Simulation summary

DFT (r2SCAN) predicts that C1 Mo1 N2 Ti2 (space group I4/mmm) (remark: without LO-TO splitting) has a top zone-centre optical mode of 625 cm-1.

DFT (LDA) predicts that hcp Hf (space group P6_3/mmc) (remark: doubtful) has an average Fermi velocity of 3.411 10⁵ m/s.

Measurements on BAs (F-43m) find a smallest direct gap of 4.12 eV (298 K, ellipsometry). GW (G0W0 from PBE) gives wurtzite BAs (space group P6_3mc) a computed smallest valence-to-conduction band gap at the same k-point of 2.950 eV.

DFT (LDA) predicts that rock-salt ScS (space group Fm-3m) (remark: without LO-TO splitting) has a top zone-centre optical mode of 342 cm-1.

DFT (LDA) gives CSi7 (space group P3m1) an average DOS within approximately ±0.2 eV of the Fermi level of 0.114 states/eV per atom.

DFT (r2SCAN) predicts that gallium aluminum nitride (GaAl3N4) (space group I-42m) (remark: doubtful) has a harmonic average of the effective mass of holes over crystal directions of 0.630 m_0.

RPBE predicts that C1 P1 Ta1 V1 (space group P-6m2) has an average DOS within approximately ±0.2 eV of the Fermi level of 0.624 states/eV per atom and an average Fermi velocity of 3.592 10⁵ m/s.

PBEsol+D3 gives rocksalt CaS a harmonic average of the effective mass of holes over crystal directions of 0.457 m_0.

WC predicts that lithium gallium antimonide (LiGaSb) (space group P6_3mc) (cell parameters taken from LiGaGe) has an average DOS within approximately ±0.2 eV of the Fermi level of 0.448 states/eV per atom.

Experimentally, CdS (P63mc) has a volume of 25.12 Å³/atom (diffraction). DFT-PBEsol predicts that wurtzite CdS (space group P63mc) has an average volume per atom of 24.8 Å³/atom.

In experiments on Pt (Fm-3m), the shear modulus is 63 GPa, the Young's modulus is 168 GPa (isotropic), the C11 is 346.7 GPa (cubic, single crystal) and the C12 is 251 GPa (cubic, single crystal, 298 K). DFT-PBEsol predicts that fcc Pt has an average DOS within approximately ±0.2 eV of the Fermi level of 1.787 states/eV per atom, an average Fermi velocity of 4.305 10⁵ m/s, a Hill-averaged shear modulus GH of 67.88 GPa, a Hill Young's modulus EH of 188.9 GPa, an elastic stiffness c11 of 360.1 GPa and an elastic stiffness c12 of 254.8 GPa.

When unstrained NbN (P63/mmc) is measured, the volume is 10.55 Å³/atom (diffraction). DFT-PBEsol predicts that δ′-NbN (space group P6_3/mmc) (under biaxial strain of -1.2% in the (0001) plane) has an average volume per atom of 10.3 Å³/atom.

DFT (LDA) predicts that intermetallic MgAg2Al (space group Fm-3m) has an average volume per atom of 16.0 Å³/atom.

Experiment gives unstrained NaBr (Fm-3m) a volume of 26.64 Å³/atom (diffraction). WC gives rock-salt NaBr (space group Fm-3m) (-1% uniaxial strain along [001]) an average volume per atom of 26.2 Å³/atom.

GFN1-xTB (tight binding) gives C1 Si1 (space group Cmmm) ([010], [100] shear strain component = +4.5%) an elastic strain energy of 1.309 meV atom⁻¹ and a shearing stress of 0.621 GPa.

PET-MAD-S 1.6 (machine-learned potential) predicts that intermetallic AuPd2CuSn2 (space group P-3m1) (remark: doubtful: the cell is unstable against strain in DFT) has an elastic stiffness c11 of 145.2 GPa, an elastic stiffness c12 of 109.1 GPa, an elastic stiffness c13 of 75.59 GPa, an elastic stiffness c33 of 182.0 GPa and an elastic stiffness c44 of 3.06 GPa.

DFT-PBEsol gives intermetallic TaMo3 (space group P4/mmm) (cell parameters taken from WMo3) (remark: doubtful) an average DOS within approximately ±0.2 eV of the Fermi level of 0.509 states/eV per atom.

DFT (r2SCAN) gives WMoCSi (space group P3m1) (remark: without LO-TO splitting) a top zone-centre optical mode of 606 cm-1.

DFT-PBEsol predicts that C1 Ge1 (space group R-3m) (under biaxial strain of +2.4% in the (0001) plane) has an elastic stiffness c33 of 386.6 GPa, an elastic stiffness c44 of 96.23 GPa, an elastic strain energy of 18.07 meV atom⁻¹, a direction-averaged in-plane stress σip (positive for tension) of 9.488 GPa, a polycrystalline Poisson's ratio ν (Hill average) of 0.144 and a polycrystalline P-wave velocity of 7.389 km/s.

DFT (r2SCAN) gives TiNbB (space group P3m1) (on the lattice of TiNbC) a computed band-gap energy of 0.00 eV.

DFT-PBEsol gives intermetallic Pt7Li (space group Fm-3m) (cell parameters taken from Pt7Cu) (remark: doubtful) an electron-phonon coupling strength λ of 0.420.

As measured, NaCl (Fm-3m) has a volume of 22.19 Å³/atom (diffraction). PBE+D3(BJ) gives rocksalt NaCl (space group Fm-3m) an average volume per atom of 22.1 Å³/atom.

DFT (r2SCAN) predicts that gallium aluminum phosphide (GaAlP2) (space group R3m) (cell parameters taken from GaAlAs2) has a conduction-band effective mass of 0.13 m_0.

hybrid DFT (HSE06) gives double perovskite Cs2AgAsBr6 a computed band-gap energy of 1.49 eV.

vdW-DF-C09 gives Sr2ZnN2 (space group I4/mmm) (+0.75% biaxial strain in the (001) plane) an elastic strain energy of 1.007 meV atom⁻¹ and a direction-averaged in-plane stress σip (positive for tension) of 1.171 GPa.

DFT-PBE gives A15 V3Sn a lowest zone-centre optic mode frequency (negative when imaginary) of 86.52 cm-1.

WC predicts that B2 RuGa has an average DOS within approximately ±0.2 eV of the Fermi level of 0.893 states/eV per atom, an average Fermi velocity of 4.805 10⁵ m/s, a directionally averaged bare plasma frequency of 7.547 eV and a product of resistivity and electron mean free path, averaged over directions of 5.689 10⁻¹⁶ Ω m².

PET-OMAD-S (machine-learned potential) predicts that LuScP2O8 (space group I-4m2) has a Hill-averaged shear modulus GH of 75.88 GPa, a Hill Young's modulus EH of 195.8 GPa, a highest Γ-point phonon frequency of the simulation cell of 1063 cm-1, a LuPO4–ScPO4 mixing energy (I41/amd endmembers as reference) of 14.27 meV atom⁻¹, a polycrystalline Poisson's ratio ν (Hill average) of 0.290 and a polycrystalline P-wave velocity of 7.053 km/s.

SevenNet-0 (machine-learned potential) gives tungsten hafnium carbide (WHfC2) (space group P-6m2) a formation enthalpy of -0.26 eV atom⁻¹.

PET-MAD-S 1.6 (machine-learned potential) predicts that platinum germanide (PtGe) (space group P6_3/mmc) (cell parameters taken from PtSn) (remark: without LO-TO splitting) has a top zone-centre optical mode of 164 cm-1.

As measured, unstrained Sn (Fd-3m) has a band gap of 0 eV (at an unstated temperature). DFT (r2SCAN) predicts that α-Sn (under biaxial strain of -0.8% in the (110) plane) has a computed band-gap energy of 0.00 eV.

DFT-PBEsol predicts that intermetallic CoPtIrAl3 (space group P4mm) has an average DOS within approximately ±0.2 eV of the Fermi level of 0.358 states/eV per atom.